Computed values

- Co2 Si2 Zr1 in I4/mmm, sheared by +2.25% between the [100] and [001] axes: DFT (PBE) density of states within about 0.2 eV of the Fermi level 0.525 states/eV per atom, energy relative to the unstrained cell 2.507 meV/atom, shear stress 2.632 GPa
- Ge3 N8 Sn3 in R3: DFT (PBEsol) mean electron effective mass 0.13 m_e
- 1T-PtSe2 in P-3m1: PBE+D3(BJ) density 9.918 g/cm³, mean distance to the nearest neighbour 2.527 Å, lattice constant a 3.773 Å, lattice constant c 4.794 Å, mean distance from the Se site to its 3 nearest neighbours 2.527 Å; vs experiment: density = 9.53 g/cm³, a = 3.724, c = 5.062 Å (trigonal, C6)
- ScNbSiGe in Pmc21: SevenNet-l3i5 (machine-learned potential) volume 17.2 Å³/atom
- Cr1 N2 Ta1 in Imm2: SCAN formation energy -0.91 eV/atom
- Al2 Nb1 O8 Ta1 in Cm, (001) biaxial strain, ε∥ = +1.5%, ε⊥ = 0: DFT (PBE) mean electron effective mass 1.67 m_e
- AgInTe2 in R3m, -0.8% biaxial strain in the (11-20) plane: DFT (PBE) density of states within about 0.2 eV of the Fermi level 0.194 states/eV per atom, mean Fermi velocity 3.262 10⁵ m/s, energy relative to the unstrained cell 0.697 meV/atom, mean in-plane stress, positive in tension -0.371 GPa
- Ge1 O7 Sc2 Sn1 in Cm: DFT (PBEsol) volume 13.3 Å³/atom
- Lu3 S1 Sc5 in P6̄2m: PET-OMat-S (machine-learned potential) bulk modulus 52 GPa
- Bi1 Pb11 in Pmm2, +1.6% strain applied along the [001] axis: PET-MAD-S 1.6 (machine-learned potential) volume 31.6 Å³/atom
- Al2 N4 Nb1 O2 Ta1 in P1, (001) in-plane biaxial strain of -1%: HSE06@PBE calculated band gap 4.33 eV
- Pt2Mo-type VNi2 in Immm: PET-OMAD-S (machine-learned potential) volume 11.0 Å³/atom; vs experiment: volume = 11.57 Å³/atom (diffraction)
- H1 Si1 in P3̄m1, (0001) biaxial strain, ε∥ = -3%, ε⊥ = 0: r2SCAN+D3(BJ) energy relative to the unstrained cell 15.14 meV/atom, mean in-plane stress, positive in tension -5.210 GPa
- GaTiTaO6 in P42nm, at 5 GPa: MACE-MPA-0 (machine-learned potential) volume 10.8 Å³/atom
- SnSiSSe3, sheet, on the lattice of SnGeSSe3: DFT (PBEsol) (remark: doubtful) ionization energy 5.66 eV
- Ba3HfTi2O9 in P4mm, -2% uniaxial strain along [001]: DFT (PBE) mean transverse strain 0.510 %